r2SCAN+rVV10 predicts that Ag5Se3 (P-1) has a cell volume per atom of 21.0 Å³/atom.
r²SCAN predicts that Sn5W8O22 (P63/m) has a cell volume per atom of 13.8 Å³/atom.
r2SCAN+U gives Tl2Mn3F8 (C2/m) a cell volume per atom of 17.7 Å³/atom.
r²SCAN predicts that Li5Nb6O18 (P1) has a cell volume per atom of 11.0 Å³/atom.
r²SCAN gives Ba2Mg15Al2 (R-3m) a cell volume per atom of 25.6 Å³/atom.
r²SCAN gives Zr4AuIn3 (P4/mmm) a cell volume per atom of 21.3 Å³/atom.
r²SCAN gives NaNdO2 (I41/amd) a cell volume per atom of 15.4 Å³/atom.
r²SCAN predicts that RbErTe4 (P4/nbm) has a cell volume per atom of 35.5 Å³/atom.
r2SCAN+rVV10 predicts that K4CdO3 (Cc) has a cell volume per atom of 21.3 Å³/atom.
r2SCAN+rVV10 predicts that Bi23AuTe24Se24 (Cm) has a cell volume per atom of 31.9 Å³/atom.
r2SCAN+rVV10 predicts that K2TeCl4 (I4/mmm) has a cell volume per atom of 29.8 Å³/atom.
r²SCAN gives ZnPdF6 (R-3) a cell volume per atom of 12.1 Å³/atom. As measured, it has a volume of 12.10 Å³/atom (diffraction).